Cr4Rb3O12 (R3, #146) was studied in r2SCAN+rVV10, where its largest atomic moment equals 2.36 μB, its magnetisation equals 0.00 T and its lead of parallel spins over the best other order equals -2 meV per magnetic atom.
Within PBE, Cr2Te3 (P-31c, #163) is found to have a formation energy of -0.20 eV per atom.
CrAl3O6 (R3, #146) was studied in r2SCAN (remark: the magnetic order is undecided), where its magnetic moment equals 0.30 μB per atom.
Ac6Sr2O11 (R-3m, #166) (compare: mixture) was studied in PBEsol, where its volume in PBEsol equals 17.84 Å³ per atom and its formation energy in PBEsol equals -3.210 eV per atom.
double perovskite RuCoPr2O6 was studied in r2SCAN+U (remark: 4f moments left out), where its magnetic moment equals 0.00 μB per atom.
Within r2SCAN, CdAg2O4 (I41/a, #88) is found to have a volume of 12.4 Å³ per atom.
BAsO3 (R3c, #161) was studied in r2SCAN+D4, where its volume equals 13.1 Å³ per atom.
Within r2SCAN, CoO2 (Pbcn) is found to have a calculated band gap of 0.00 eV.
Within r2SCAN, ZnIr2Fe (Fm-3m, #225) is found to have a largest atomic moment of 3.37 μB, a magnetisation of 0.92 T, a size of the spin polarisation at Fermi level of 51 % and a lead of parallel spins over the best other order of 146 meV per magnetic atom.
Within r2SCAN+U, NiBaCsO3 (P21/m, #11) is found to have a formation energy of -1.75 eV per atom.
Within HSE06, PaBiCs2O6 (Fm-3m, #225) is found to have a calculated least direct gap of 2.41 eV.
Cr(NH2)2 (C2/c) was studied in r2SCAN+rVV10, where its density equals 2.41 g/cm³, its energy above competing phases equals 110 meV/atom and its cohesive energy equals 3.61 eV/atom.
Within r2SCAN, Co3MnY2 (Pmna, #53) is found to have a volume of 16.2 Å³ per atom.
Within r2SCAN, EuSO4 (P21/c, #14) is found to have a density of 5.18 g/cm³, an energy above competing phases of -79 meV/atom and a cohesive energy of 5.11 eV/atom. In experiments on EuSO4 (BaSO4 type, Pnma), the density is 5.409 g/cm³ (X-ray diffraction).
Within r2SCAN, Mn4Rh2PdAu (Immm) is found to have a largest atomic moment of 4.03 μB, a magnetisation of 0.00 T, a size of the spin polarisation at Fermi level of 0.0 % and a lead of parallel spins over the best other order of -83.1 meV per magnetic atom.
Within r2SCAN, SnAu4Pd3 (P4mm, #99) is found to have a density of 15.08 g/cm³, an energy above competing phases of 26 meV/atom, a cohesive energy of 3.88 eV/atom and a states at Fermi level of 0.22 per eV per atom.
Within PBE, TaLaBa2O6 (C2/m, #12) is found to have a density of 6.97 g/cm³, an energy above competing phases of -9 meV/atom and a cohesive energy of 6.58 eV/atom.
Within r2SCAN+U, CrBaO4 (Pnma, #62) is found to have a volume of 15.4 Å³ per atom. Experiment gives it a volume of 15.38 Å³/atom (diffraction).
Within r2SCAN+U, Fe2S2O8F3 (P-1, #2) is found to have a largest atomic moment of 4.04 μB, a magnetisation of 0.00 T and a lead of parallel spins over the best other order of -52.3 meV per magnetic atom.
MoScO3 (R32, #155) was studied in r2SCAN+U, where its calculated least direct gap equals 3.00 eV.
AlOI (Pca21) was studied in PBE, where its density equals 3.76 g/cm³, its energy above competing phases equals 58 meV/atom and its cohesive energy equals 4.52 eV/atom.
Within r2SCAN+U, CsMnCl4 (P21/c) is found to have a largest atomic moment of 3.81 μB, a magnetisation of 0.00 T and a lead of parallel spins over the best other order of -2 meV per magnetic atom.
Zn4Pd3 (Immm, #71) was studied in r2SCAN, where its formation energy equals -0.52 eV per atom.
Ru2ScSb (Fm-3m, #225) was studied in r2SCAN+rVV10, where its magnetic moment equals 0.00 μB per atom.
NaLu2TaO6 (P21) was studied in HSE06, where its calculated least direct gap equals 6.16 eV.
Within PBE, Sn2MgF6 (C2/c, #15) is found to have a calculated least direct gap of 4.28 eV.
Hf2Ru4BeAs (P4/mmm) was studied in r2SCAN, where its bulk modulus equals 218 GPa.
Within r2SCAN+D4, 2H-WSe2 (P63/mmc) is found to have a magnetic moment of 0.00 μB per atom.
Within r2SCAN+rVV10, TaRhTe4 (C2/m, #12) is found to have a volume of 26.9 Å³ per atom.
SnLi7 (Im-3m, #229) was studied in r2SCAN, where its magnetic moment equals 0.11 μB per atom.
ferroelectric TaLiO3 was studied in r2SCAN, where its formation energy equals -2.95 eV per atom. In the lab, it shows a formation enthalpy of -2.9418 eV/atom (hexagonal, 298 K).
TcPtF8 (C2, #5) was studied in r2SCAN, where its volume equals 13.0 Å³ per atom.